First-principles data

formula & space group & case & experimental value & method & remark & result \\
\hline
ZrCuSiAs & P4/nmm & - & - & optB88-vdW & doubtful: it includes the strain energy of another functional's geometry & formation energy -0.55 eV/atom \\
orthorhombic Co1 Fe1 Se1 Te1 & Pmm2, #25 & two-dimensional (2D) nanosheet, 2 layers & - & DFT-LDA & doubtful & vacuum work function 3.90 eV \\
MnNiF4 & Cmmm & neutral F vacancy (next to 2 Mn and 1 Ni), 24-atom cell, from the pure elements & - & WC & doubtful: it includes the strain energy of another functional's geometry & ΔE$_{f}$ 5.28 eV \\
tetragonal Ge1 Si1 W1 & I4mm, #107 & Sb at the Ge position, 1 in 9 & - & r2SCAN meta-GGA & - & energy of substitution 1.65 eV \\
tetragonal Nb1 O6 Sr2 Ti1 & I4/m, #87 & - & - & AM05 & - & D(E) averaged from about 0.4 eV below to about 0.4 eV above E$_{F}$ 0.201 states/eV per atom \\
trigonal Al1 As2 Ga2 Sb1 & P3m1, #156 & neutral Sb interstitial, 24-atom cell & - & DFT (PBE) & - & maximum host-atom displacement Δr$_{max}$ 2.413 Å \\
monoclinic Ga1 N4 Sc1 Y2 & Cm, #8 & - & - & r2SCAN meta-GGA & - & volume 12.8 Å³ per atom \\
monoclinic Fe1 Pd1 Si2 & P2$_{1}$, #4 & - & - & MACE-MPA-0 (machine-learned potential) & - & lowest optical-branch frequency at the BZ center (negative for an imaginary mode) 91.36 cm^-1 \\
tetragonal Cd1 Mg1 Te2 & I-42d, #122 & - & - & r2SCAN meta-GGA & - & calculated minimum vertical band gap 2.180 eV \\
alpha-germanium nitride & - & neutral interstitial Li, 28-atom cell, Ge-rich & - & AM05 & - & ΔE$_{f}$ -0.13 eV \\
trigonal Ni2 Pd1 (10-10) & P-3m1, #164 & 11.4 Å film & - & r2SCAN meta-GGA & doubtful: it includes the strain energy of another functional's geometry & surface formation energy 1.86 J m-2 \\
tetragonal Ge1 N8 Si4 Zr1 & I-4, #82 & neutral Ge-on-Si antisite, 28-atom cell, from the pure elements & - & SevenNet-l3i5 (machine-learned potential) & - & ΔE$_{f}$ 2.43 eV \\
theta-Al$_{2}$Cu & I4/mcm, #140 & - & formation enthalpy -9.75 kcal/mol (298 K) & PET-OMAD-S (machine-learned potential) & - & formation energy -0.17 eV/atom \\
tetragonal titanium disulfide (110) & I-42d, #122 & 7.6 Å film & - & PET-OMat-S (machine-learned potential) & doubtful: the cells may differ in a second way, such as a distortion that only some of them made, so their differences needn't come from the stated change & surface formation energy -0.08 J m-2 \\
trigonal C6 Ge1 Pb3 Si2 & P31m, #157 & - & - & DFT (PBE) & - & volume 14.7 Å³ per atom \\
rhombohedral Bi1 Ge1 Sb1 Te4 & R3m, #160 & two-dimensional (2D) nanosheet, 2 layers & - & rev-vdW-DF2 & - & cleaving energy 0.39 J m-2 \\
orthorhombic indium(I) bromide & Cmcm, #63 & two-dimensional (2D) nanosheet, 2 layers & bulk InBr (Cmcm): smallest direct gap 2.33 eV (2 K, polarised reflection) & rev-vdW-DF2 & - & calculated minimum vertical band gap 1.686 eV \\
triclinic Cd6 Se5 Te1 & P1, #1 & neutral Cd vacancy defect (site 6 of 6), 24-atom cell, from the pure elements & - & MACE-MPA-0 (machine-learned potential) & - & ΔE$_{f}$ 2.13 eV \\
monoclinic N3 Nb4 Ta2 & C2/m, #12 & - & - & PET-OMAD-S (machine-learned potential) & - & arithmetic mean of the Voigt and Reuss shear moduli 109.7 GPa; polycrystalline Young's modulus (Hill) 285.9 GPa; maximum phonon frequency at Γ (simulation cell) 598.5 cm^-1; enthalpy of mixing ΔH$_{mix}$ from the P-31m end members Nb$_{2}$N and Ta$_{2}$N -8.022 meV atom⁻¹; ν$_{H}$ 0.304; isotropic aggregate V$_{P}$ 5.984 km s⁻¹ \\
tetragonal Al1 In1 N2 (110) & I-42d, #122 & 5.0 Å film & Al0.5In0.5N (alloy, wurtzite, P63mc): optical gap 2.56 eV (film, sputtered on sapphire, degenerate n-type 10^20-10^21 cm-3, Burstein-Moss shifted) & PBE0@PBE & - & calculated band gap E$_{g}$ 2.51 eV \\
monoclinic Hf1 Si2 Ti1 (010) & P2$_{1}$/m, #11 & 3.7 Å film & - & DFT (PBEsol) & - & vacuum work function 4.23 eV \\
monoclinic Al1 N4 Sc3 (010) & C2/m, #12 & 7.8 Å film & - & r2SCAN meta-GGA & - & ionization potential 3.56 eV \\
L12 TiNi$_{3}$ (111) & - & 6.2 Å film & - & r2SCAN meta-GGA & - & vacuum work function 4.87 eV \\
In2AlGaZn2O8 & R3m & - & - & PBE+D3 & - & electron band mass 0.22 m₀ \\
hexagonal Co3 Ge1 Si2 Ti3 & P-6, #174 & - & - & DFT (PBEsol) & - & cell parameter a 6.012 Å; lattice parameter c 3.667 Å; crystallographic density D$_{x}$ 6.499 g cm⁻³; mean NN distance 2.394 Å; average bond length from Co to its 12 closest atoms 2.610 Å \\
tetragonal Hg2 Mg1 Te4 Zn1 & I-4, #82 & - & - & SevenNet-l3i5 (machine-learned potential) & - & volume 34.4 Å³ per atom \\
trigonal copper aluminum ditelluride & P-3m1, #164 & neutral Te-on-Cu antisite, 36-atom cell, from the pure elements & - & PET-OMat-S (machine-learned potential) & - & ΔE$_{f}$ 1.10 eV \\
Ge4 S3 Te1 & - & two-dimensional (2D) nanosheet & - & SCAN & - & ionization potential 4.61 eV \\
orthorhombic Hf1 O4 Sn1 (010) & Cmmm, #65 & 10.2 Å film & - & DFT (PBEsol) & - & electron affinity χ 5.65 eV \\
alpha-cristobalite germanium dioxide (001) & P4$_{1}$2$_{1}$2, #92 & 7.3 Å film & - & DFT (PBEsol) & - & ionization potential 8.13 eV \\
monoclinic Ge7 S1 Se7 Sn1 & Pm, #6 & neutral Se vacancy defect (site 4 of 7), 32-atom cell, from the pure elements & - & PET-OMAD-S (machine-learned potential) & doubtful: it includes the strain energy of another functional's geometry & ΔE$_{f}$ 1.62 eV \\
ScMnNi2P2 & Pmc21 & (010) surface, 20.6 Å film & - & DFT (PBE) & - & calculated band gap E$_{g}$ 0.00 eV \\